r²SCAN predicts that PdRhO2 delafossite has an atomic volume of 12.0 A^3/atom.
When HoFeO3 (Pnma) is measured, the volume is 11.22 Å³/atom (diffraction). r2SCAN+U predicts that holmium orthoferrite (HoFeO3) has an atomic volume of 11.1 A^3/atom.
r2SCAN+rVV10 predicts that rhombohedral Bi8S3 (R-3m, No. 166) has an atomic volume of 30.8 A^3/atom.
r²SCAN gives hexagonal Ru3Pt (P-6m2, No. 187) an atomic volume of 14.0 A^3/atom.
Measurements on Nb3Au2 (I4/mmm) find a volume of 17.34 Å³/atom (diffraction). r²SCAN predicts that tetragonal Nb3Au2 (I4/mmm, No. 139) has an atomic volume of 17.7 A^3/atom.
r2SCAN+rVV10 predicts that orthorhombic Sc2TeSe2 (Immm, No. 71) has an atomic volume of 26.6 A^3/atom.
HSE06 gives monoclinic Sr3Co2O6 (C2/m, No. 12) an atomic volume of 13.6 A^3/atom.
r²SCAN gives tetragonal Mg2SnGeN4 (I-42m, No. 121) an atomic volume of 12.7 A^3/atom.